DFT results

simple cubic bismuth; GGA-PBE; mean density of states in a window of roughly ±0.2 eV centred on E$_F$ 0.565 states/eV per atom; mean Fermi velocity ⟨v$_F$⟩ 16.41 10⁵ m/s
PbSi$_3$C$_2$Ge$_2$ (P3m1); GGA-PBEsol; mean density of states in a window of roughly ±0.2 eV centred on E$_F$ 0.214 states/eV per atom
PbGe$_3$ (P-4m2); PBEsol+SOC; mean density of states in a window of roughly ±0.2 eV centred on E$_F$ 0.123 states/eV per atom
ordered GeS$_{0.5}$Se$_{1.5}$, nanosheet; GGA-PBE (remark: doubtful); mean density of states in a window of roughly ±0.2 eV centred on E$_F$ 0.176 states/eV per atom
Fe$_7$Ni (Im-3m), (111)-plane biaxial strain: -1.6%; GGA-PBE; mean density of states in a window of roughly ±0.2 eV centred on E$_F$ 1.012 states/eV per atom; spin polarization around the Fermi energy -17.96 %; highest spin magnetic moment among all atomic sites 2.528 μB; strain energy E$_s$ 6.820 meV atom⁻¹; direction-averaged in-plane stress σ$_{ip}$ (positive for tension) -5.783 GPa
gold (Au); LDA; mean density of states in a window of roughly ±0.2 eV centred on E$_F$ 0.286 states/eV per atom; mean Fermi velocity ⟨v$_F$⟩ 13.30 10⁵ m/s
TiAlB$_4$ (Pmmm); RPBE; mean density of states in a window of roughly ±0.2 eV centred on E$_F$ 0.154 states/eV per atom
NbWS$_4$, nanosheet, strained +4% along both in-plane axes; GFN1-xTB (tight binding); mean density of states in a window of roughly ±0.2 eV centred on E$_F$ 0.939 states/eV per atom; strain energy E$_s$ 28.93 meV atom⁻¹; mean in-plane stress (σ$_{xx}$ + σ$_{yy}$)/2 (negative in compression) 3.375 N/m
NdAlGe (I4$_1$md); WC; mean density of states in a window of roughly ±0.2 eV centred on E$_F$ 5.053 states/eV per atom; spin polarization around the Fermi energy 93.61 %; highest spin magnetic moment among all atomic sites 3.263 μB; vs measured: ordered moment 3.03 μB (tetragonal LaPtSi type, for Nd, 1.5 K, single crystal neutron diffraction)
PbSi$_4$CGe$_4$ (R3m); PBE+rVV10L; mean density of states in a window of roughly ±0.2 eV centred on E$_F$ 0.241 states/eV per atom
Mo$_6$BC$_3$ (Amm2); r²SCAN; mean density of states in a window of roughly ±0.2 eV centred on E$_F$ 0.542 states/eV per atom
ordered ZrGe$_{0.5}$Si$_{1.5}$ (C2); MS2; mean density of states in a window of roughly ±0.2 eV centred on E$_F$ 0.321 states/eV per atom
SrCu$_2$Sb$_2$ (P4/nmm); revTPSS; mean density of states in a window of roughly ±0.2 eV centred on E$_F$ 0.303 states/eV per atom
dimanganese antimonide (Mn$_2$Sb) (P4/nmm); GGA-PBEsol (remark: not the ground state); mean density of states in a window of roughly ±0.2 eV centred on E$_F$ 0.899 states/eV per atom; spin polarization around the Fermi energy -14.59 %; highest spin magnetic moment among all atomic sites 2.924 μB; vs measured: ordered moment 3.87 μB (single crystal, for Mn, single-crystal neutron diffraction extrapolated to 0 K)
ZrTiSiGe (Pmm2); GGA-PBEsol; mean density of states in a window of roughly ±0.2 eV centred on E$_F$ 0.403 states/eV per atom
AgGaC (F-43m); BLYP; mean density of states in a window of roughly ±0.2 eV centred on E$_F$ 0.239 states/eV per atom; mean Fermi velocity ⟨v$_F$⟩ 5.529 10⁵ m/s
InB$_2$N$_2$Sb (P3m1), at 3 GPa; PBEsol+D3(BJ); mean density of states in a window of roughly ±0.2 eV centred on E$_F$ 0.128 states/eV per atom
Nb$_4$P$_2$O (P-6m2), in the V$_4$P$_2$O lattice; LDA; mean density of states in a window of roughly ±0.2 eV centred on E$_F$ 0.633 states/eV per atom
Cu$_2$ZnSnO$_4$ (P-3m1); AM05; mean density of states in a window of roughly ±0.2 eV centred on E$_F$ 0.581 states/eV per atom; highest spin magnetic moment among all atomic sites 0.000 μB
VWCN (R3m), uniaxial strain ε = +1% along [0001]; PW91; mean density of states in a window of roughly ±0.2 eV centred on E$_F$ 0.454 states/eV per atom; mean Fermi velocity ⟨v$_F$⟩ 4.376 10⁵ m/s; strain energy E$_s$ 0.972 meV atom⁻¹; uniaxial stress (tension positive) 3.139 GPa
SrFe$_2$PbO$_6$ (P4/mmm); LDA; mean density of states in a window of roughly ±0.2 eV centred on E$_F$ 0.330 states/eV per atom; spin polarization around the Fermi energy -11.26 %; highest spin magnetic moment among all atomic sites 2.553 μB
4H hexagonal elemental silver, +2.4% (0001) biaxial strain, out-of-plane dimension fixed; GGA-PBEsol; mean density of states in a window of roughly ±0.2 eV centred on E$_F$ 0.280 states/eV per atom; mean Fermi velocity ⟨v$_F$⟩ 13.32 10⁵ m/s; direction-averaged in-plane stress σ$_{ip}$ (positive for tension) 5.532 GPa
B2 TiPd (Pm-3m); GGA-PBE; mean density of states in a window of roughly ±0.2 eV centred on E$_F$ 1.611 states/eV per atom; mean Fermi velocity ⟨v$_F$⟩ 3.429 10⁵ m/s
PbSiCSn (R3m); vdW-DF-C09; mean density of states in a window of roughly ±0.2 eV centred on E$_F$ 0.350 states/eV per atom; mean Fermi velocity ⟨v$_F$⟩ 8.239 10⁵ m/s
Zr$_2$V$_3$W$_4$Mo (Cmm2), uniaxial strain ε = +1% along [010]; LAK; mean density of states in a window of roughly ±0.2 eV centred on E$_F$ 0.905 states/eV per atom
vanadium disulfide (VS$_2$), nanosheet, in the SnS$_2$ lattice; optB88-vdW; mean density of states in a window of roughly ±0.2 eV centred on E$_F$ 1.311 states/eV per atom; spin polarization around the Fermi energy 96.75 %; highest spin magnetic moment among all atomic sites 1.455 μB
ordered Cu$_3$Al$_{0.5}$Ga$_{0.5}$ (Pmm2); GGA-PBE; mean density of states in a window of roughly ±0.2 eV centred on E$_F$ 0.320 states/eV per atom
L10 CoPd; WC; mean density of states in a window of roughly ±0.2 eV centred on E$_F$ 1.237 states/eV per atom; mean Fermi velocity ⟨v$_F$⟩ 3.281 10⁵ m/s; spin polarization around the Fermi energy -77.92 %; highest spin magnetic moment among all atomic sites 1.869 μB; vs measured: CoPd (phase not stated): ordered moment 2 μB (for Co, neutron diffraction)
A15 Nb3Al (Pm-3n), -1% biaxial strain in the (110) plane; GGA-PBEsol; mean density of states in a window of roughly ±0.2 eV centred on E$_F$ 1.344 states/eV per atom; direction-averaged in-plane stress σ$_{ip}$ (positive for tension) -1.679 GPa
NbWO$_4$ (Cmmm), uniaxial strain ε = -1.6% along [100]; r²SCAN (remark: doubtful: the average over energy may be far from the value at the Fermi level itself, and can even change the other way); mean density of states in a window of roughly ±0.2 eV centred on E$_F$ 0.479 states/eV per atom
VMn2Sn (Fm-3m); revPBE (remark: doubtful); mean density of states in a window of roughly ±0.2 eV centred on E$_F$ 0.627 states/eV per atom; mean Fermi velocity ⟨v$_F$⟩ 2.244 10⁵ m/s; spin polarization around the Fermi energy -92.20 %; highest spin magnetic moment among all atomic sites 0.871 μB
Laves phase KBi$_2$; WC (remark: doubtful: the k-mesh, or the interpolation on it, may be too coarse); mean density of states in a window of roughly ±0.2 eV centred on E$_F$ 0.630 states/eV per atom